Computed values

At the GGA-PBEsol level, ordered Cd0.5Zn0.5S in P3m1, #156 shows a lattice parameter a of 3.932 Å and a c-axis length of 13.04 Å.
At the PBE+D3 level, the (010) surface of Ga5P4As in Cm (7.8 Å film) shows a VBM depth below vacuum of 5.29 eV.
At the r2SCAN meta-GGA level, a 2D form of bismuth(III) telluride in R-3m, #166 (2 layers) shows a VBM depth below vacuum of 5.09 eV. As measured, Bi2Te3 (R-3m) has an ionisation energy of 5.3 eV (photoemission threshold).
According to WC, a neutral P vacancy in LaZnPO in P4/nmm (under -2.4% of biaxial strain in the (001) plane (on the ordered crystal's own axes), 32-atom cell) (remark: doubtful: a missing or small moment may come from starting with too little spin, or none) has a net magnetic moment of the simulation cell (spin only) of 0.000 μ_B and a maximum spin magnetic moment on a single atom of 0.000 μ_B.
At the GGA-PBEsol level, titania(B) shows a mean atomic volume of 11.8 Å³/atom. In the lab, TiO2 (P42/mnm) shows a volume of 10.39 Å³/atom (diffraction).
At the rev-vdW-DF2 level, Sb at the Ge position (Sb_Ge) (site 2 of 4) in ordered Ge0.4Si0.6 in Imm2, #44 (1 in 12) (remark: doubtful: it includes the strain energy of another functional's geometry) shows a ΔE_sub of 1.08 eV.
At the optB88-vdW level, a neutral missing Lu atom (v_Lu) in hexagonal lutetium disilicide (36-atom cell) shows a DOS near EF (about ±0.4 eV) of 0.476 states/eV per atom.
According to PET-OMAD-S (machine-learned potential), Ag3AuHg4Te4I4 in Pm, #6 (remark: doubtful: the cell and its end members may not have kept one structure) has an energy relative to the composition-weighted average of AgHgTeI and AuHgTeI in their Pmma forms of -0.182 meV/atom.
At the r2SCAN+D3(BJ) level, the (010) ordered BiSbSe1.5Te1.5 surface in Cm, #8 (8.4 Å film) shows an E_vac − E_CBM of 4.09 eV.
At the MEAM (force field) level, the (10-10) iron palladium surface in P6_3/mmc, #194 (6.9 Å film) shows a specific surface energy of 1.83 J/m^2.
At the DFT-LDA level, a neutral missing O atom (v_O) in Ag5SnPbO6 in P312, #149 (26-atom cell) (remark: doubtful: the average over energy may be far from the value at the Fermi level itself, and can even change the other way) shows a DOS near EF (about ±0.4 eV) of 0.113 states/eV per atom.
According to PBE+D3(BJ), ZrTiP2Cl2 in Pmm2 has a mean atomic volume of 21.4 Å³/atom.
According to GGA-PBE, IrNi2Cu2Al5 in Cm has a mean atomic volume of 14.1 Å³/atom.
According to GGA-PBEsol, a film with its surfaces parallel to the (001) planes of TiGeSi (about 9 Å thick (on the ordered crystal's own axes), with C for the outermost Ge) has a work function φ of 4.21 eV.
At the GGA-PBE level, a neutral Zn-on-Mg antisite (Zn_Mg) in Mg2AgZn in Fm-3m, #225 (32-atom cell) shows a DOS near EF (about ±0.4 eV) of 0.282 states/eV per atom.
At the WC level, the (001) cesium strontium bromide surface in Pnma, #62 (4.0 Å film) shows a VBM depth below vacuum of 5.70 eV.